DFT results

Within PBE, DyPtSn in P-62m, #189 is found to have a volume of 21.9 Å3/atom.
Li<sub>3</sub>FeH<sub>7</sub> in P1, #1 was studied in r²SCAN, where its volume equals 6.8 Å3/atom.
WO3 in I4/mcm was studied in PBEsol, where its volume equals 13.9 Å3/atom. Experiment gives WO3 (P21/c) a volume of 13.24 Å³/atom (diffraction).
Bi2OClF3 in C2/m was studied in r²SCAN, where its volume equals 16.8 Å3/atom.
Sr2FeRhO6 in I4/m was studied in r²SCAN, where its volume equals 12.0 Å3/atom.
Within r²SCAN, BiMgF6 in R-3 is found to have a volume of 14.2 Å3/atom.
LuAlF6 in R-3 was studied in r²SCAN, where its volume equals 14.2 Å3/atom.
Cu2GeSe3 in Pm was studied in PBE, where its volume equals 22.7 Å3/atom. In experiments on Cu2GeSe3 (Cc), the volume is 21.48 Å³/atom (293 K, diffraction).
Within HSE06, LaHfN<sub>3</sub> in Pmmn, #59 is found to have a volume of 14.5 Å3/atom.
Within PBE, NaBaBi in F-43m, #216 is found to have a volume of 43.8 Å3/atom. In the lab, NaBaBi (P-62m) shows a volume of 36.16 Å³/atom (diffraction).
Tl<sub>2</sub>MgNiCl<sub>6</sub> in P-3m1, #164 was studied in r2SCAN+rVV10, where its volume equals 23.5 Å3/atom.
Within r²SCAN, double perovskite LiSr<sub>2</sub>ReO<sub>6</sub> in I4/m, #87 is found to have a volume of 12.2 Å3/atom.
Within r²SCAN, Sc<sub>5</sub>Co<sub>2</sub>Ge in I4/mcm, #140 is found to have a volume of 19.1 Å3/atom.
Within HSE06, La<sub>2</sub>PdPtBi<sub>2</sub> in R3m, #160 is found to have a volume of 27.5 Å3/atom.
B<sub>2</sub>H<sub>5</sub>Cl in P2<sub>1</sub>, #4 was studied in r2SCAN+D4, where its volume equals 12.7 Å3/atom.
Within r²SCAN, LuMn<sub>2</sub>O<sub>5</sub>(OH) in Cm, #8 is found to have a volume of 9.9 Å3/atom.
Within r²SCAN, KBaSi4 in C2221 is found to have a volume of 24.9 Å3/atom.
Na<sub>2</sub>ThS<sub>3</sub> in P-3m1, #164 was studied in r2SCAN+rVV10, where its volume equals 20.4 Å3/atom.
Within r²SCAN, Cm<sub>2</sub>Mo<sub>3</sub>Si<sub>4</sub> in P2<sub>1</sub>/c, #14 is found to have a volume of 17.1 Å3/atom.
Within r2SCAN+U, FeNb<sub>2</sub>O<sub>6</sub> in C2/m, #12 is found to have a volume of 11.7 Å3/atom. Experimentally, FeNb2O6 (Pbcn) has a volume of 11.47 Å³/atom (diffraction).
Li<sub>2</sub>TiS<sub>3</sub> in C2/m, #12 was studied in PBE, where its volume equals 16.5 Å3/atom.
Ru<sub>9</sub>Zn<sub>7</sub>Sb<sub>8</sub> in Fm-3m, #225 was studied in r²SCAN, where its volume equals 17.6 Å3/atom. In experiments on it, the volume is 17.58 Å³/atom (293 K, diffraction).
Within r2SCAN+rVV10, Ta<sub>8</sub>W<sub>3</sub>Re<sub>5</sub>S<sub>2</sub> in P4mm, #99 is found to have a volume of 16.3 Å3/atom.
elpasolite (NH<sub>4</sub>)<sub>2</sub>NaCrF<sub>6</sub> was studied in r²SCAN, where its volume equals 8.4 Å3/atom.
Within r²SCAN, LiNbTeO<sub>6</sub> in R3, #146 is found to have a volume of 11.3 Å3/atom.
Pb2TiReO6 in C2/m was studied in r2SCAN+U, where its volume equals 12.5 Å3/atom.
Within r²SCAN, MnSnO4 in P2/c is found to have a volume of 10.4 Å3/atom.
Ge2SeS in Pm was studied in r2SCAN+D4, where its volume equals 23.1 Å3/atom.
Within r2SCAN+D4, BiSbS<sub>2</sub>Cl<sub>2</sub> in Pmc2<sub>1</sub>, #26 is found to have a volume of 25.8 Å3/atom.
LiCoNi<sub>2</sub>N in P4/mmm, #123 was studied in r²SCAN, where its volume equals 10.3 Å3/atom.
Within r2SCAN+rVV10, K<sub>2</sub>AgF<sub>4</sub> in P2<sub>1</sub>/c, #14 is found to have a volume of 17.3 Å3/atom. In the lab, K2AgF4 (Cmce) shows a volume of 17.95 Å³/atom (200 K, diffraction).
Within PBE, DyWB<sub>3</sub> in P2<sub>1</sub>/m, #11 is found to have a volume of 11.5 Å3/atom.